First-principles data

Formula & Space group & System & Theory & Remark & Result & experiment \\
\hline
Co3O4Tl & I4/m & - & PBE+U & - & ΔHf -1.01 eV/atom & - \\
S2Zr & - & sheet, biaxial in-plane strain ε = +3% & DFT-PBE & - & E_vac − E_VBM 6.79 eV & - \\
Al2InN3 & P3m1 & under biaxial strain of -3% in the (0001) plane & DFT-PBEsol & doubtful & ε(0) 9.8 & - \\
Cl4Cs3La3Si2 & Cc & - & DFT-PBE & - & bulk modulus B 18 GPa & - \\
Al2Ga3InN6 & P-4m2 & under biaxial strain of -0.75% in the (110) plane & PET-OMat-S (machine-learned potential) & - & strain energy per atom 1.069 meV atom⁻¹; direction-averaged in-plane stress σip (positive for tension) -1.907 GPa & - \\
ordered Cs0.5K0.5YCdN2 & I-42m & - & r2SCAN+rVV10 & - & directionally averaged hole effective mass (harmonic mean) 1.772 m0 & - \\
O3SiZn & R32 & under biaxial strain of +1% in the (0001) plane & DFT-PBE & doubtful & directionally averaged hole effective mass (harmonic mean) 1.361 m0 & - \\
orthorhombic Se2Si & Ibam & - & DFT (LDA) & doubtful: it relaxed to a cell whose proportions differ from the given one's by over 8%; without LO-TO splitting & ω_max(Γ) 497 cm⁻¹ & highest zone-centre phonon 515 cm⁻¹ (bulk chain structure of edge-sharing tetrahedra, Raman) \\
CO4Si & P2 & under biaxial strain of -2.4% in the (010) plane & DFT-PBEsol & - & cell volume per atom 9.3 Å3/atom & - \\
HgN2Si & P3m1 & at a pressure of 10 GPa & PET-MAD-S 1.6 (machine-learned potential) & - & cell volume per atom 11.6 Å3/atom & - \\
Co4Fe3Pd4Pt & Pmm2 & - & EAM (force field) & - & isotropic shear modulus μ (Hill approximation) 56.36 GPa; VRH Young's modulus 153.4 GPa; ν_VRH 0.361; speed of sound (longitudinal, polycrystalline) 4.847 km/s; S-wave velocity of the polycrystalline material 2.262 km/s; Debye temperature (elastic) 323.6 K & - \\
Ba2MnVSb4 & I-4m2 & - & MACE-MPA-0 (machine-learned potential) & not the ground state & cell volume per atom 30.6 Å3/atom & - \\